With SevenNet-0 (machine-learned potential), we obtain for a (010)-oriented Ba₂LaNbO₆ surface in C2/m (6.1 Å thick film) a surface energy per unit area of 0.76 J/m^2.

With PBE, we obtain for Te on the Se site (4-fold site) in Ti₃Se₄ in P6₃/m (1 out of 16) (remark: doubtful: it includes the strain energy of another functional's geometry) a substitution energy E_sub of 0.82 eV.

With AM05, we obtain for CdO in F-43m an ω_max(Γ) of the simulation cell of 475.6 cm^-1.

With PET-MAD-S 1.6+D3(BJ) (machine-learned potential), we obtain for ordered HgTe₀.₇₅Se₀.₂₅ in P-43m a formation energy from the elements of -0.20 eV per atom.

With PBE, we obtain for a (001)-oriented ordered Hf₀.₅Ti₀.₅O₂ surface in P2/c (7.7 Å thick film) an electron affinity of 3.77 eV.

Calculations on CoNiCu in P3m1 with MACE-MPA-0 (machine-learned potential) yield a V/N of 11.3 Å³/atom.

Calculations on the (110) surface of chalcopyrite AgInSe2 in I-42d (8.8 Å film) with PBE yield an electron affinity of 4.59 eV.

In experiments on GeTe (R3m), a = 4.16, c = 10.677 Å (powder XRD). Calculations on rhombohedral GeTe with r2SCAN yield a unit cell dimension a of 4.187 angstrom and a unit cell dimension c of 11.03 angstrom.

With HSE06+D3(BJ), we obtain for a (11-20)-oriented ordered Cd₀.₅Hg₀.₅Te surface in P3m1 (9.2 Å thick film) an electron affinity of 3.77 eV.

Calculations on Zr on the Nb site in NbSi₂ in P3₁12 (1 out of 9) with PET-OMat-S (machine-learned potential) yield a substitution energy E_sub of 0.15 eV.

With MACE-MPA-0 (machine-learned potential), we obtain for the (010) surface of Zr2NbMoC4 in C2/m (4.8 Å film) a surface energy per unit area of 2.85 J/m^2.

With rVV10, we obtain for a sheet of GeBi2Te4 in R3m (1 layer) (remark: doubtful: it includes the strain energy of another functional's geometry) a formation energy from the elements of -0.09 eV per atom.

Calculations on a 2D form of ordered Sb₂Se₁.₅Te₁.₅ in Cm (thickness 1 layer) with PBE+D3(BJ) (remark: doubtful) yield an ionization potential of 5.42 eV.

Calculations on a (100)-oriented Al₂GaAs₃ surface in I-4m2 (6.0 Å thick film) with PBEsol yield an ionization potential of 5.27 eV.

With r2SCAN+D3(BJ), we obtain for PbCdTe2 in R3m a CBM effective mass of 0.29 m_e.

Calculations on Sb on the Te site (site 3 of 4) in ordered CdSe₀.₂Te₀.₈ in Cm (1 out of 12) with PBE yield a substitution energy E_sub of 1.59 eV.